Simulation summary

LiAg₂TaSe₄ (I4̄), -4.5% uniaxial strain along [100] by HSE06 hybrid DFT -> calculated lowest direct bandgap 2.468 eV, E(ε) − E(0) 4.230 meV atom⁻¹, uniaxial stress σ (positive in tension) -1.063 GPa
anti-La2O3-type magnesium nitride by HSE12s -> calculated lowest direct bandgap 2.985 eV, median optical transition energy E_med 7.936 eV; vs observed: Mg3N2 (Ia-3): band gap 2.8 eV
γ-Si3N4 (Fd-3m), +1.5% biaxial strain in the (111) plane by r2SCAN meta-GGA -> calculated lowest direct bandgap 3.648 eV; vs observed: unstrained Si3N4 (c (cubic), Fd-3m): band gap 4.8 eV
γ-TeO2 (P212121), -1% uniaxial strain along [001] by DSH+SOC -> calculated lowest direct bandgap 5.366 eV, median optical transition energy E_med 8.822 eV; vs observed: unstrained TeO2 (alpha-TeO2 (paratellurite), P41212): smallest direct gap 3.79 eV (powder, diffuse reflectance spectroscopy)
BiGaWO6 (P312) by DFT (PBEsol) (remark: doubtful: two programs disagree under PBEsol) -> calculated lowest direct bandgap 1.652 eV
TeS (P1) by HSE06 hybrid DFT -> calculated lowest direct bandgap 1.386 eV
Rb4HfSe4 (I-42m), +2.25% biaxial strain in the (001) plane by DFT-LDA -> calculated lowest direct bandgap 1.947 eV
HfTiZrS₃Se₃ (R3) by SCAN0 -> calculated lowest direct bandgap 2.437 eV
Cd₅HgO₆ (C2/m), +1.6% biaxial strain in the (001) plane by TASK (remark: doubtful: the gap is so narrow that the bands may be crossed or inverted) -> calculated lowest direct bandgap 0.090 eV
PdS6Br2 (P-1), +0.5% uniaxial strain along [001] by SOGGA11-X -> calculated lowest direct bandgap 4.024 eV
tin(IV) fluoride (C2/c), at 4 GPa by HISS -> calculated lowest direct bandgap 6.831 eV
HgHfN₂ (P3m1) by B3PW91 -> calculated lowest direct bandgap 1.704 eV